Calculated properties

When Ta2WC2Si in I4mm is calculated with MACE-MPA-0 (machine-learned potential), the average volume per atom is 13.3 Å^3/atom. We ran PET-OMat-S (machine-learned potential) on hexagonal Sc2AsTe in P63/mmc (-1% biaxial strain parallel to (0001)) and found that its average volume per atom is 22.7 Å^3/atom. We ran PBEsol on ZrAuGaSn in P-1 and found that its average volume per atom is 18.8 Å^3/atom. We ran HSE06 on trigonal B3AlAsSb3 in P3m1 and found that its average volume per atom is 19.2 Å^3/atom. When monoclinic MgGe2I6 in C2/m is calculated with r2SCAN+rVV10, the average volume per atom is 35.3 Å^3/atom. We ran HSE06 on triclinic CuAgIn2S2Se2 in P1 and found that its average volume per atom is 24.7 Å^3/atom. When trigonal ZrSn2S3Se3 in P3m1 (-1% biaxial strain parallel to (0001)) is calculated with LDA, the average volume per atom is 22.8 Å^3/atom. We ran MS-B86bl on rock-salt HfC in Fm-3m and found that its average volume per atom is 12.4 Å^3/atom. We ran PET-OMat-S+D3(BJ) (machine-learned potential) on trigonal Lu2O2S in P-3m1 and found that its average volume per atom is 15.0 Å^3/atom. In experiments on unstrained MnCo2Sn (Fm-3m), the volume is 13.57 Å³/atom (diffraction). We ran HSE06 on L21 MnCo2Sn (+1.5% strain applied along the [110] axis) (remark: doubtful) and found that its average volume per atom is 15.1 Å^3/atom. When tetragonal YAuZn2Ga in I-4m2 is calculated with SevenNet-l3i5 (machine-learned potential), the average volume per atom is 19.1 Å^3/atom. We ran r2SCAN on tetragonal AlRh2NiC in P4/mmm and found that its average volume per atom is 12.1 Å^3/atom. When rhombohedral Sn3NO4F3 in R3 is calculated with WC, the average volume per atom is 16.8 Å^3/atom. As measured, unstrained GaAs (F-43m) has a volume of 22.59 Å³/atom (diffraction). When wurtzite GaAs in P63mc (-3% biaxial strain in the (11-20) plane) is calculated with r2SCAN, the average volume per atom is 21.8 Å^3/atom. When Li5NCl2 in Immm is calculated with r2SCAN, the average volume per atom is 15.2 Å^3/atom. When VSi2 (P6222) is measured, the volume is 12.82 Å³/atom (diffraction). When C40 VSi2 in P6222 is calculated with MACE-MPA-0 (machine-learned potential), the average volume per atom is 12.6 Å^3/atom. When tetragonal Ti2Rh4Ni2B in I4/mmm is calculated with r2SCAN+rVV10, the average volume per atom is 12.5 Å^3/atom. As measured, PbCl4 (C2/c) at ambient pressure has a volume of 30.40 Å³/atom (150 K, diffraction). When PbCl4 in I-42m (at 1.5 GPa) is calculated with rVV10, the average volume per atom is 27.2 Å^3/atom. We ran PBEsol on rhombohedral NiPtBr6 in R-3 (remark: not the ground state) and found that its average volume per atom is 23.6 Å^3/atom. We ran optB86b-vdW on trigonal BeS in P-3m1 and found that its average volume per atom is 15.7 Å^3/atom. When LaTaNbRu3 in I4/mmm is calculated with r2SCAN, the average volume per atom is 18.0 Å^3/atom. We ran PBEsol on Pb5S2Se2Te in R3m (+2% uniaxial strain along [0001]) and found that its average volume per atom is 28.4 Å^3/atom. When cubic SrCaAlTaO6 in F-43m is calculated with r2SCAN+D3(BJ), the average volume per atom is 11.4 Å^3/atom. When rhombohedral Pd2PtSe6 in R-3 is calculated with r2SCAN+rVV10, the average volume per atom is 20.2 Å^3/atom. When tetragonal ordered Sn0.3Si0.7 in I-4m2 (1 GPa) is calculated with HSE06, the average volume per atom is 23.6 Å^3/atom. We ran PET-OMat-S (machine-learned potential) on tetragonal IrPtSn4 in P4/mmm (+1.6% biaxial strain parallel to (001)) and found that its average volume per atom is 23.1 Å^3/atom. We ran MS2 on NaGeP in P3m1 and found that its average volume per atom is 21.6 Å^3/atom. When trigonal BaLaCu2Sn2 in P-3m1 is calculated with PBEsol, the average volume per atom is 26.1 Å^3/atom. When tetragonal NiAu2Si in I4/mmm is calculated with r2SCAN, the average volume per atom is 14.7 Å^3/atom. In the lab, BaPbF6 (R-3m) shows a volume of 15.08 Å³/atom (diffraction). We ran r2SCAN on rhombohedral BaPbF6 in R-3m and found that its average volume per atom is 15.9 Å^3/atom. When trigonal In3NAs2 in P3m1 is calculated with HSE06, the average volume per atom is 23.7 Å^3/atom. When monoclinic BaSrLa2I10 in C2 is calculated with r2SCAN, the average volume per atom is 40.4 Å^3/atom.